Calculated properties

- chalcopyrite cadmium silicon phosphide: GW (G0W0 from r²SCAN) computed direct band gap 2.029 eV [measured: smallest direct gap = 2.71 eV (300 K, reflectance spectra)]
- stannite-type copper zinc germanium selenide, at a pressure of 1 GPa: r²SCAN cell volume per atom 21 Å^3/atom [measured: Cu2ZnGeSe4 (I-42m) at ambient pressure: volume = 21.73 Å³/atom (diffraction)]
- monoclinic RbSeO2F (space group P2_1/m, No. 11): vdW-DF-cx computed bandgap energy 2.7 eV
- monoclinic RuNi2Cu5 (space group C2/m, No. 12): r²SCAN (remark: doubtful: the cells may be in different spin or electronic states, so their differences needn't come from the stated change) density of states within about 0.2 eV of the Fermi energy 0.607 states/eV per atom
- InPbTe2 (space group P4/mmm): SCAN (remark: doubtful: it includes the strain energy of another functional's geometry) enthalpy of formation -0.3 eV atom⁻¹
- hexagonal Ba3Mg3In2Ga (space group P-62m, No. 189), +1% (11-20) biaxial strain: TM computed bandgap energy 0.0 eV
- orthorhombic LaZrNO2 (space group Pmma, No. 51): r²SCAN a-axis length 5.995 Å, b lattice parameter 3.989 Å, c-axis length 6.041 Å, ρ 6.349 g/cm^3, mean nearest-neighbour distance 2.157 Å, min. NN distance for Zr 2.058 Å
- monoclinic C4H3BrN2 (space group P2_1/c, No. 14), at a pressure of 1 GPa: MS-B86bl reciprocal of the direction-averaged inverse hole effective mass 1.760 mₑ
- tetragonal Y2Pt4ZnGa3 (space group P-4m2, No. 115): LDA (remark: doubtful: it includes the strain energy of another functional's geometry) enthalpy of formation -0.9 eV atom⁻¹
- 2H-tungsten ditelluride (space group P6_3/mmc, No. 194), at a pressure of 4 GPa: rev-vdW-DF2 onset of the high-absorption region (α ≥ 10/μm) 1.379 eV, reflectance R at λ = 589 nm 47.96 %, real refractive index (589 nm) 4.948, k (589 nm) 1.629, real refractive index (193 nm) 1.656, k (193 nm) 2.310
- rhombohedral Sr3In2O4Te2 (space group R-3m, No. 166), at a pressure of 3 GPa: r²SCAN+D3(BJ) (remark: doubtful: it relaxed to a cell whose proportions differ from the given one's by over 8%) computed bandgap energy 0.0 eV
- PuRu2 (space group P63/mmc): r²SCAN (remark: doubtful) enthalpy of formation -0.3 eV atom⁻¹
- rhombohedral LaYScAlO6 (space group R3, No. 146), -1% uniaxial deformation along [11-20]: r²SCAN (remark: doubtful) reciprocal of the direction-averaged inverse hole effective mass 1.829 mₑ
- hexagonal PtZn2Ge (space group P6_3/mmc, No. 194), +3% (0001) biaxial strain: PBEsol computed bandgap energy 0.0 eV
- tetragonal Mg2TiAl (space group P4/mmm, No. 123): r²SCAN stiffness matrix element C13 43.00 GPa, stiffness matrix element C33 136.2 GPa, stiffness matrix element C44 70.24 GPa, Poisson's ratio from the Hill-averaged bulk and shear moduli 0.232
- tetragonal In2GaTe2S (space group P4mm, No. 99), at a pressure of 2 GPa: LDA cell volume per atom 25 Å^3/atom
- cubic Os2CoGe (space group F-43m, No. 216): PBEsol density of states within about 0.2 eV of the Fermi energy 1.310 states/eV per atom, mean magnitude of the group velocity on the Fermi surface 2.382 10⁵ m/s, spin polarisation in the vicinity of the Fermi level -33.86 %, maximum local spin moment 1.311 μB
- BeHgCuS3 (space group Imm2): r²SCAN cell volume per atom 19 Å^3/atom
- tetragonal CeYAg4In2 (space group P4/mmm, No. 123): SOGGA11 (remark: doubtful: it includes the strain energy of another functional's geometry) enthalpy of formation -0.2 eV atom⁻¹
- cubic Ru2CoSn (space group F-43m, No. 216): PBEsol computed bandgap energy 0.0 eV
- rhombohedral RbYbSe2 (space group R-3m, No. 166), -0.5% (0001) biaxial strain: MACE-MPA-0 (machine-learned potential) (remark: doubtful: it relaxed to a cell whose proportions differ from the given one's by over 8%) E_strain 0.179 meV per atom, average in-plane normal stress (+ tensile, − compressive) -0.174 GPa
- Cu2HgSnS4 (space group I-42m): HSE06 computed bandgap energy 0.7 eV [measured: band gap = 0.9 eV (powder, diffuse reflectance)]
- hexagonal MoReS4 (space group P-6m2, No. 187), at a pressure of 0.5 GPa: r²SCAN+rVV10 net magnetic moment μ 0.1 Bohr magnetons per atom
- tetragonal Ru4Rh3 (space group I4/mmm, No. 139), keeping the Ru4Pt3 lattice: PBEsol density of states within about 0.2 eV of the Fermi energy 1.138 states/eV per atom